crystal & space group & case & functional & remark & result \\
\hline
SrIrO4 & I41/a & - & r²SCAN & - & density ρ 6.38 g cm⁻³; crystal binding energy relative to isolated atoms 4.85 eV per atom \\
YMg7 & P-43m & - & r²SCAN & - & volume per atom 24 Å³ per atom \\
AgCu$_4$ZnO$_8$ & I$\bar{4}$m2, tetragonal & (001) facet & r²SCAN & - & surface energy 1.0 J m-2 \\
In$_2$HfTe$_4$ & P$\bar{3}$m1, trigonal & - & r2SCAN+rVV10 & - & formation energy -0.6 eV per atom \\
Cu$_3$TaTe$_2$Se$_2$ & Cmm2, orthorhombic & - & HSEsol & - & magnetic moment per atom 0.0 μB/atom \\
SrLu$_2$O$_4$ & Pnma, orthorhombic & - & PBEsol ΔSCF, scaled to measurement & - & est. first 4f-to-5d transition energy of Ce(III) in absorption 2.65 eV \\
BaSrTi2O6 & Fm-3m & (211) surface & r²SCAN & may be polar & surface energy 2.4 J m-2 \\
Ni$_{12}$Cu$_2$Al$_{13}$Ge$_2$ & P$\bar{3}$m1, trigonal & - & r²SCAN & - & volume per atom 12 Å³ per atom \\
LaY(BO$_3$)$_2$ & R$\bar{3}$, rhombohedral & (10$\bar{1}$4) facet & r²SCAN & - & surface energy 0.8 J m-2 \\
Li$_2$Ba$_2$Mg$_2$Al$_2$GeSiN$_8$ & P1, triclinic & - & r²SCAN & - & B$_0$ 113 GPa \\
Cs2GeAs2 & Ibam & - & r²SCAN & - & density ρ 4.33 g cm⁻³; E$_{compound}$ − E$_{competing}$ phases -51 meV per atom; crystal binding energy relative to isolated atoms 2.75 eV per atom \\
Be4TeSe3 & P3m1 & interstitial H & the study of a defect (r2SCAN+rVV10, against HSE06's band edges) & - & mid-gap defect formation energy in the most favourable chemical-potential limit 1.14 eV \\
CsPaSb2 & P-3m1 & - & r2SCAN+rVV10 & - & magnetic moment per atom 0.0 μB/atom \\
Hg$_5$Cd$_5$Te$_2$S$_8$ & P2$_1$, monoclinic & - & r2SCAN+rVV10 & - & E$_{compound}$ − E$_{competing}$ phases 33 meV per atom; crystal binding energy relative to isolated atoms 2.46 eV per atom \\
Sc2SnO & P3121 & - & r²SCAN & - & calculated electronic band gap 0.0 eV \\
Ag4Cd8In4TeSe15 & Pm & - & HSEsol & - & density ρ 5.77 g cm⁻³; E$_{compound}$ − E$_{competing}$ phases 5 meV per atom \\
Mo3Sb & Pm-3n & (310) surface & PBEsol & - & surface energy 2.1 J m-2 \\
PdW$_2$N$_3$ & P$\bar{6}$m2, hexagonal & (0001) facet & PBEsol & - & surface energy 2.2 J m-2 \\
Mn$_2$CoSi & P4/nmm, tetragonal & - & r²SCAN & - & calculated electronic band gap 0.0 eV \\
SrSnO$_2$ & Pmmn, orthorhombic & - & HSE06+D3 & - & formation energy -2.1 eV per atom \\
ScIn$_3$P$_4$ & P6$_3$mc, hexagonal & - & G₀W₀@r2SCAN (with r2SCAN's spin-orbit coupling added) & - & calculated min. direct gap (G0W0, incl. SOC) 2.41 eV; calculated direct QP gap minus fundamental QP gap (G_0W_0, SOC included) 0.00 eV \\
Ca$_6$Au$_2$Si$_9$ & Fmm2, orthorhombic & - & r²SCAN & - & density ρ 3.94 g cm⁻³; E$_{compound}$ − E$_{competing}$ phases 35 meV per atom; Fermi-level density of states 0.31 per eV per atom \\
HgZn$_2$Te$_3$ & Cc, monoclinic & - & HSE06 with spin-orbit coupling & - & minimum direct gap minus fundamental gap from HSE06 with spin-orbit coupling 0.00 eV; decrease in the HSE06 bandgap on including SOC 0.30 eV \\
SrLa$_2$Ga$_2$O$_7$ & I4/mmm, tetragonal & (103) facet & r²SCAN & - & surface energy 1.3 J m-2 \\
MgWN2 & R3m & - & r²SCAN & - & shear modulus μ 204 GPa; tensile modulus 491 GPa \\
AuSi$_7$(P$_2$O$_7$)$_8$ & P$\bar{1}$, triclinic & - & HSE06 & the magnetic order is undecided & magnetic moment per atom 0.0 μB/atom \\
VSbO2F6 & Amm2 & - & r2SCAN+rVV10 & - & formation energy -2.6 eV per atom \\
Mg10Ni5Sc4O21 & C2/m & ion: Cu, by: interstitial, directions: 1 & a learned potential (on structures that it relaxed and DFT didn't) & - & MLIP migration barrier of interstitial Cu along the lowest-energy path 3.80 eV \\
Sr7Bi2S10 & C2 & - & r2SCAN+rVV10 & - & volume per atom 28 Å³ per atom \\
HfGe$_4$O$_{10}$ & Pbcn, orthorhombic & - & r²SCAN & - & static permittivity ε$_s$ in the screened Coulomb potential of a point charge 14.9 \\
HfZr$_2$P & P4$_2$/n, tetragonal & - & r²SCAN & - & calculated electronic band gap 0.0 eV \\
Ni$_8$OSe$_{15}$ & P1, triclinic & - & HSEsol & - & calculated electronic band gap 1.4 eV \\